Computed values

crystal & space group & system & measured & method & remark & result \\
\hline
cubic pyrochlore Cd₂Re₂O₇ & - & - & band gap = 0 eV (pyrochlore, a metal, no gap) & r2SCAN & - & calculated band gap 0.00 eV \\
half-Heusler HfCoSb & F-43m, #216 & - & a = 6.038 Å & HSEsol & - & lattice constant a 5.959 Å \\
Ru2MnGe & Fm-3m & - & - & rev-vdW-DF2 & - & volume 13.3 Å³ per atom \\
NaLiHSiB₃O₈ & P2₁/c, #14 & - & - & BLYP & - & lattice constant a 6.902 Å; lattice constant b 14.054 Å; lattice constant c 7.877 Å; cell angle β 124.53 degrees \\
gamma-CsPbI3 & Pnma & - & volume = 44.51 Å³/atom (295 K, diffraction) & r2SCAN & - & volume 48.8 Å³ per atom \\
boron subphosphide & R-3m, #166 & - & Debye temperature = 1160 K (boron carbide type, from elastic constants, sound velocities) & PBE0 & - & Debye temperature 1406 K \\
MnGeP2 & I-42d & - & - & LAK & - & formation energy -0.32 eV per atom \\
Na₃VB₆O₁₃ & P2₁2₁2₁, #19 & - & a = 7.736, b = 10.188, c = 12.57 Å (273 K, diffraction, on the paper's own axes) & LDA & - & lattice constant a 7.530 Å; lattice constant b 10.096 Å; lattice constant c 12.163 Å \\
cubic perovskite KTO & - & - & shear modulus = 124 GPa, Young's modulus = 316 GPa, Poisson's ratio = 0.27, C11 = 434.4 GPa (cubic perovskite, single crystal, Brillouin scattering), C12 = 103 GPa (cubic, single crystal, 298 K) & HSEsol & - & isotropic shear modulus 141 GPa; isotropic Young's modulus 350 GPa; isotropic Poisson's ratio 0.238; elastic constant C11 494 GPa; elastic constant C12 86.9 GPa; elastic constant C13 86.9 GPa \\
RuB2-type osmium diboride & - & - & - & HSE06 & - & formation energy -0.27 eV per atom \\
spinel CdFe2O4 & Fd-3m & - & a = 8.705 Å (spinel) & HSEsol & - & lattice constant a 8.635 Å \\
1T-vanadium diselenide & P-3m1, #164 & - & - & revPBE+D3 & the same as without the splitting, since it is a metal in revPBE+D3 & highest phonon at Γ with LO-TO splitting 359 cm⁻¹ \\
CrAs & Pnma & - & - & LAK & - & formation energy -0.31 eV per atom \\
monoclinic sodium nickelate & - & - & - & rVV10 & - & magnetic moment 0.25 μB per atom \\
BaMgF4 & Cmc21 & - & optical gap = 9.5 eV (absorption onset from transmission and excitation spectra) & revPBE & - & calculated least direct gap 6.98 eV \\
chalcopyrite copper aluminum sulfide & I-42d, #122 & - & - & LAK & - & formation energy -1.01 eV per atom \\
thallium mercury chloride TlHgCl₃ & Pnma, #62 & - & a = 9.16, b = 4.355, c = 14.04 Å (powder X-ray diffraction, on the paper's own axes) & RPBE & it relaxed far from the starting structure & lattice constant a 11.516 Å; lattice constant b 4.875 Å; lattice constant c 15.539 Å \\
sodium cadmium tin sulfide Na₂CdSnS₄ & C2, #5 & based on the r²SCAN-rVV10 crystal structure & - & r2SCANh & - & calculated band gap 3.01 eV \\
Heusler Ni2MnSn & Fm-3m & - & formation enthalpy = -119 kJ/mol, or -0.308 eV per atom (give or take 0.03, by high-temperature direct reaction calorimetry) & r2SCAN+D3 & - & formation energy -0.27 eV per atom \\
pyrochlore lanthanum hafnium oxide & Fd-3m, #227 & - & a = 10.773 Å (cubic pyrochlore, 300 K, powder XRD Rietveld) & revPBE+D3 & - & lattice constant a 10.780 Å \\
matlockite-type barium chloride fluoride & P4/nmm, #129 & - & bulk modulus = 62 GPa & HSE06+D3 & - & bulk modulus 49 GPa \\
diyttrium carbide electride & R-3m, #166 & - & a = 3.617, c = 17.96 Å (anti-CdCl2 type) & revTPSS & - & lattice constant a 3.604 Å; lattice constant c 18.285 Å \\
pyrite cobalt disulfide & - & - & saturation moment per atom = 0.2933 μB (single crystal, 4.2 K, magnetization) & r2SCAN+rVV10 & - & magnetic moment 0.33 μB per atom \\
indium(III) fluoride & R-3c, #167 & - & a = 5.41, c = 14.377 Å (diffraction) & PBE+D3 & - & lattice constant a 5.336 Å; lattice constant c 14.725 Å \\
NaCl-type tin(II) telluride & - & - & a = 6.313 Å (300 K) & PBEsol & - & lattice constant a 6.284 Å \\
double perovskite barium zinc tungstate & - & - & static permittivity = 29.1 (ceramic, at 6.8 GHz, sintered at 1330 C) & PBE0 & - & static dielectric constant 35.6 \\
rock-salt barium telluride & Fm-3m, #225 & - & formation enthalpy = -269.6 kJ/mol & r2SCANh & - & formation energy -2.19 eV per atom \\
tremolite Ca₂Mg₅Si₈O₂₂(OH)₂ & - & - & - & r2SCAN0 & - & electronic permittivity 2.50 \\
dithallium tritelluride & Cc, #9 & - & Tl2Te3 (C2/c): formation enthalpy = -90.2 kJ/mol (at 298 K, by electromotive force measurements) & vdW-DF2 & - & formation energy -0.20 eV per atom \\
pyrite-type rhodium diselenide & - & - & - & SCAN & - & spin moment of Rh 0.00 μB \\
Ti3SiC2 & P63/mmc & - & shear modulus = 139 GPa, Young's modulus = 320 GPa, Poisson's ratio = 0.2 & vdW-DF3-opt2 & - & isotropic shear modulus 144 GPa; isotropic Young's modulus 346 GPa; isotropic Poisson's ratio 0.199; elastic constant C11 375 GPa; elastic constant C12 91.9 GPa; elastic constant C13 107 GPa \\
cesium indium chloride CsInCl₃ & I4/m, #87 & - & - & r2SCAN+D4 & - & formation energy -1.77 eV per atom \\